Calculated properties

[optB86b-vdW] α-Ta2C [P-3m1], (10-10) surface, 13.4 Å film (remark: doubtful: it includes the strain energy of another functional's geometry): surface energy = 4.0 J/m2
[PET-OMat-S (machine-learned potential)] SnS2 [Fd-3m], (001) surface, 7.8 Å film: surface energy = 0.3 J/m2
[PET-OMat-S (machine-learned potential)] FeCoNi2 [P4mm], (110) surface, 3.5 Å film: surface energy = 2.4 J/m2
[MEAM (force field)] bcc Fe (111) surface, 12.2 Å thick film: surface energy = 2.6 J/m2 [lab value: Fe (Im-3m): mean surface energy = 2.475 J/m² (extrapolated to 0 K, from the liquid's surface tension)]
[PET-OMat-S (machine-learned potential)] FeCoB2 [Pmn21], (100) surface, 7.5 Å film: surface energy = 3.0 J/m2
[PBE] orthorhombic AuAg3 (001) surface [Pmmn], 10.0 Å thick film (remark: doubtful: it includes the strain energy of another functional's geometry): surface energy = 1.0 J/m2
[LDA] orthorhombic Hg2SeTe (110) surface [Pmc21], 11.6 Å thick film (remark: doubtful: it includes the strain energy of another functional's geometry): surface energy = 0.2 J/m2
[PBEsol] hcp Cu (0001) surface [P63/mmc], 6.2 Å thick film: surface energy = 1.7 J/m2 [lab value: Cu (Fm-3m): mean surface energy = 1.75 J/m² (in ultra high vacuum or helium)]